compound & symmetry & system & method & remark & result & lab value \\
\hline
Li2CaSi & F-43m & - & evGW@r2SCAN & - & calculated band gap 0.83 eV & - \\
V6CrMo3 & Amm2 & - & DFT-PBEsol & - & density of states within about 0.4 eV of the Fermi level 1.065 states/eV per atom; shear modulus (Hill average) 49.86 GPa; Young's modulus (Hill average) 139.4 GPa; highest zone-centre vibration of the computed cell 301.6 cm⁻¹; energy of mixing from V3Cr2 and V3Mo2 in the I4/mmm structure 14.15 meV/atom; Poisson's ratio (Hill average) 0.398 & - \\
Mo2RuCu & P4mm & - & DFT-HSE06 & doubtful: it includes the strain energy of another functional's geometry & formation energy 0.26 eV per atom & - \\
La2GaTe & P4/mmm & - & HISS & - & density of states within about 0.2 eV of the Fermi level 0.716 states/eV per atom; mean Fermi velocity 3.670 10⁵ m/s; elastic constant C11 68.44 GPa; elastic constant C12 80.15 GPa; elastic constant C13 14.25 GPa; elastic constant C33 135.8 GPa & - \\
BaCa2Ag & P4/mmm & - & vdW-DF-cx & - & volume 35.4 Å³ per atom & - \\
Ti5Al & Cmmm & - & SevenNet-l3i5 (machine-learned potential) & - & lowest optical phonon at the zone centre (negative if imaginary) 117.4 cm⁻¹ & - \\
W3S8O & Cmmm & at 2 GPa & GFN1-xTB (tight binding) & - & calculated band gap 0.00 eV & - \\
elemental silicon-III & - & under 4 GPa & PET-OMAD-S (machine-learned potential) & - & volume 17.2 Å³ per atom & Si (Ia-3) at ambient pressure: volume = 18.26 Å³/atom (diffraction) \\